First-principles data

HSE06 hybrid DFT predicts that CMg₂NTi₄ (P3̄m1) (-3% axial strain along [0001] at fixed cross-section) has a calculated bandgap energy of 0.0 eV.

rev-vdW-DF2 gives MoS₅Se₃W₂Zr (Pm) an average volume per atom of 20 Å³ per atom.

GGA-PBEsol predicts that Li₂PtY₃ (P3̄m1) (in the unit cell of Y₃PtZn₂) has a mean density of states in a window of roughly ±0.2 eV centred on EF of 0.632 states/eV per atom.

AM05 predicts that Ta2Se3 (P21/m) (+1.5% uniaxial strain along [100], other dimensions held) has a mean density of states in a window of roughly ±0.2 eV centred on EF of 0.432 states/eV per atom.

rVV10 predicts that carbon dioxide (R3̄c) (external pressure of 1 GPa) (remark: doubtful) has a directionally averaged hole effective mass (harmonic mean) of 4.053 mₑ.

vdW-DF2 gives GaInTi₂ (P4/mmm) a formation energy per atom of -0.1 eV atom⁻¹.

GGA-PBEsol predicts that C₅Ti₂WZr₂ (R3m) has a mean density of states in a window of roughly ±0.2 eV centred on EF of 0.263 states/eV per atom.

r2SCAN meta-GGA predicts that AuNb (P4/mmm) (+2% biaxial strain in (001), no Poisson relaxation) has a mean density of states in a window of roughly ±0.2 eV centred on EF of 0.732 states/eV per atom, an average Fermi velocity of 5.635 10⁵ m/s, an energy difference ΔE with respect to the unstrained lattice of 16.60 meV per atom and a mean in-plane stress (negative in compression) of 7.394 GPa.

HSE06 hybrid DFT gives WSn3S2Se6 (P3m1) a mean density of states in a window of roughly ±0.4 eV centred on EF of 0.095 states/eV per atom.

HSE06 hybrid DFT predicts that Sc4ZnAuAg6 (I4mm) has a formation energy per atom of -0.4 eV atom⁻¹.

PET-OMat-S (machine-learned potential) gives GaI₄Na₃ (I4/mmm) a bulk modulus B of 16 GPa.

r2SCAN meta-GGA gives CdPbSe₄Sn₂ (P2) (remark: doubtful: it includes the strain energy of another functional's geometry) a formation energy per atom of -0.5 eV atom⁻¹.

HSEsol+SOC predicts that ScTa₅ (P6̄2m) (external pressure of 1 GPa) has a calculated bandgap energy of 0.0 eV.

MACE-MPA-0 (machine-learned potential) gives Pb₃SeSnTe₃ (R3m) a formation energy per atom of -0.4 eV atom⁻¹.

BEEF-vdW gives Co₆InMn₅ (Cmmm) a total magnetic moment per atom of 1.7 μB/atom.

SG4 gives HgMg₂Te₃ (Imm2) a directionally averaged hole effective mass (harmonic mean) of 0.294 mₑ, a polycrystalline shear modulus in the Voigt-Reuss-Hill approximation of 11.71 GPa, an isotropic Young's modulus in the Voigt–Reuss–Hill (VRH) scheme of 31.84 GPa, a Voigt-Reuss-Hill Poisson ratio ν_VRH of 0.360 and a longitudinal sound speed in the polycrystalline material of 3.206 km s⁻¹.

PET-OMat-S (machine-learned potential) gives TiCoB2 (P21/c) a lowest ω_opt(Γ) (< 0 if imaginary) of 143.8 1/cm.

PBEsol+SOC predicts that Al₄Pt₂V (R3̄m) (remark: not the ground state) has a total magnetic moment per atom of 0.0 μB/atom.

GW (G₀W₀@PBE) gives AlB2-type magnesium diboride (P6/mmm) a calculated bandgap energy of 0.0 eV. Experimentally, it has a band gap of 0 eV (a metal, no gap).

GGA-PBEsol gives Cs2BaZn2S4 (C2/m) (on the lattice of Cs2BaZn2Se4) a bulk modulus B of 9 GPa.

HSE06 hybrid DFT gives BaNiO₅Yb₂ (Immm) ([001] axis strained uniaxially by -0.75%) an a of 3.739 angstrom, a b-axis lattice constant of 5.665 angstrom, a unit-cell parameter c of 11.05 angstrom, a mass density of 8.830 g/cm^3, a mean nearest-neighbour distance of 2.172 angstrom and a min. Ni–1NN distance of 1.869 angstrom. Measurements on BaNiO5Yb2 (Immm) find a = 3.745, b = 5.707, c = 11.04 Å (diffraction, on the paper's own axes).

HISS+SOC gives YCo2B2 (Fddd) (on the lattice of YIr2B2) a mean density of states in a window of roughly ±0.2 eV centred on EF of 0.289 states/eV per atom.

HSE06@PBE gives a free-standing 2D crystal of SSb₄SeTe₄ (uniaxial ε = +2% along the shortest lattice translation) a calculated min. direct gap of 1.137 eV.

MACE-MPA-0+D3(BJ) (machine-learned potential) predicts that Br₄Cl₂Na₂Se (I4/m) has a formation energy per atom of -1.1 eV atom⁻¹.

GFN1-xTB (tight binding) predicts that SiGe (P-4m2) has an elastic stiffness constant C44 of 47.14 GPa, a Voigt-Reuss-Hill Poisson ratio ν_VRH of 0.283, a Vickers hardness (empirical model) of 5.886 GPa, a longitudinal sound speed in the polycrystalline material of 5.970 km s⁻¹, a S-wave velocity of the polycrystalline material of 3.282 km s⁻¹ and a ΘD (elastic) of 382.4 K.

PET-OMAD-S (machine-learned potential) predicts that Ga₂GeS₄ (I4̄m2) has a lowest ω_opt(Γ) (< 0 if imaginary) of -137.2 1/cm.

SevenNet-0 (machine-learned potential) predicts that Ba₂O₅Y₂ (P4/mmm) has an average volume per atom of 19 Å³ per atom.

GGA-PBEsol gives Pt₃Si₃Ti₂Zr (P3m1) (+2% biaxial strain in (0001), no Poisson relaxation) a directionally averaged hole effective mass (harmonic mean) of 0.653 mₑ, an energy difference ΔE with respect to the unstrained lattice of 16.40 meV per atom and a mean in-plane stress (negative in compression) of 7.417 GPa.

BEEF-vdW predicts that F₃In₂P₃Sc₂ (C2) (remark: doubtful: it includes the strain energy of another functional's geometry) has a formation energy per atom of -1.7 eV atom⁻¹.

DFT-LDA gives P₄SSc₅ (I4/mmm) (external pressure of 3 GPa) a calculated bandgap energy of 0.0 eV.

RPA@PBEsol predicts that CGaTi₃ (Pm3̄m) (remark: doubtful: it includes the strain energy of another functional's geometry) has a formation energy per atom of -0.7 eV atom⁻¹.

vdW-DF3-opt2 predicts that ruthenium monophosphide (Pnma) (external pressure of 12 GPa) has a mean density of states in a window of roughly ±0.2 eV centred on EF of 0.511 states/eV per atom.